Crystal & Space group & expt. & Functional & Result \\
\hline
Bi$_2$ClLaO$_4$ & P4/mmm, No. 123 & Bi2ClLaO4 (P21/c): band gap = 2.79 eV (powder, optical absorption edge) & HSE06 & computed E$_g$^dir 2.70 eV \\
O$_3$Si$_2$ & R$\bar{3}$c, No. 167 & - & r²SCAN & computed E$_g$^dir 4.91 eV \\
ILaO$_4$ & C222$_1$, No. 20 & - & r2SCAN+rVV10 & computed E$_g$^dir 3.94 eV \\
Ba$_3$Br$_3$Sb & Pm$\bar{3}$m, No. 221 & - & HSE06 & computed E$_g$^dir 1.55 eV \\
AgBaFSe & P4/nmm, No. 129 & - & r2SCAN+rVV10 & computed E$_g$^dir 1.77 eV \\
HCN & Imm2, No. 44 & - & HSE06 & computed E$_g$^dir 8.43 eV \\
hexagonal LaO$_4$P & - & LaO4P (P21/c): optical gap = 8.0 eV (host exciton creation energy near 10 K) & HSE06 & computed E$_g$^dir 7.04 eV \\
CsF$_3$Mg & P6$_3$/mmc, No. 194 & - & HSE06 & computed E$_g$^dir 8.97 eV \\
willemite-II N$_4$Si$_3$ & I$\bar{4}$3d, No. 220 & N4Si3 (c (cubic), Fd-3m): band gap = 4.8 eV & GGA-PBEsol & computed E$_g$^dir 4.13 eV \\
Cl$_3$IZr & Pc, No. 7 & - & HSE06+D3 & computed E$_g$^dir 3.32 eV; mass density 3.49 g/cm^3; energy relative to competing phases 18 meV atom⁻¹ \\
Au$_2$CaO$_4$ & I4$_1$/a, No. 88 & - & HSE06 & computed E$_g$^dir 3.45 eV; mass density 9.07 g/cm^3; energy relative to competing phases -156 meV atom⁻¹ \\
KIO3 & Cm & KIO3 (P1): optical gap = 4.02 eV (single crystal, 298 K, optical absorption edge) & HSE06 & computed E$_g$^dir 3.95 eV; bandgap calculated with spin–orbit coupling (SOC) 3.77 eV \\